* hexagonal AlPtV in P6₃/mmc, FM: DFT-PBEsol (remark: doubtful) largest local spin magnetic moment μ_spin 0.134 μ_B
* rhombohedral VCrF₆ in R3̄: GAM largest local spin magnetic moment μ_spin 3.145 μ_B
* Na3PuO4 in Fmmm: AM05+U largest local spin magnetic moment μ_spin 3.617 μ_B
* trigonal WMnS₂Se₂ in P3̄m1: DFT-HSE06 largest local spin magnetic moment μ_spin 3.509 μ_B
* tetragonal MnSrSb₂ in P4/nmm, +0.75% biaxial strain parallel to (001): TPSS largest local spin magnetic moment μ_spin 3.834 μ_B [experiment: unstrained MnSrSb2 (orthorhombic Pnma): ordered moment 3.8 μB (for Mn, neutron diffraction)]
* copper aluminate spinel, -0.5% uniaxial deformation along [111]: DFT-HSE06 largest local spin magnetic moment μ_spin 0.825 μ_B
* AmOBr (americium oxybromide), free-standing 2D crystal, strained +2.25% along both in-plane axes: DFT-PBEsol largest local spin magnetic moment μ_spin 5.330 μ_B, energy relative to the unstrained structure 7.131 meV per atom, average in-plane stress (tensile positive) 1.984 N/m
* rhombohedral Ni₃RuBaO₈ in R3̄m: DFT-r2SCAN largest local spin magnetic moment μ_spin 1.935 μ_B
* trigonal MnSrSeO₆ in P312, in the unit cell of SrMnSO₆: DFT-r2SCAN largest local spin magnetic moment μ_spin 2.530 μ_B, orbital contribution to the magnetic moment of the most magnetic element -0.015 μ_B
* monoclinic PtVTiS₆ in Cm, -1% biaxial strain parallel to (010): r²SCAN+rVV10 largest local spin magnetic moment μ_spin 1.185 μ_B
* hexagonal CsVCl₃ (cesium vanadium trichloride) in P6₃/mmc, +0.5% biaxial strain parallel to (0001): vdW-DF2 (remark: doubtful: the run may have ended in a false, metastable or unconverged electronic or spin state) largest local spin magnetic moment μ_spin 2.109 μ_B [experiment: unstrained CsVCl3 (CsNiCl3 type, P63/mmc): ordered moment 1.9 μB (single crystal, for V, extrapolated to 0 K)]
* monoclinic Mn₂Cl₂BrI in Cm, parallel (FM) spin order: rev-vdW-DF2 largest local spin magnetic moment μ_spin 4.430 μ_B